Crystal, Symmetry, System, Functional, Average volume per atom [Å^3/atom], expt.
Nb3 S4 Se4 Ta1, "P3m1, no. 156", +1.2% biaxial strain in the (0001) plane, PBE+D3(BJ), 20, -
bcc Ti, -, -, PBE, 17, "volume = 17.68 Å³/atom (298 K, diffraction)"
ScV2N2Br, P-6m2, -, PET-MAD-S 1.6 (machine-learned potential), 13, -
Li1 Na1 Ni2 O4, "C2/m, no. 12", -1% biaxial strain in the (001) plane, PBE, 9, -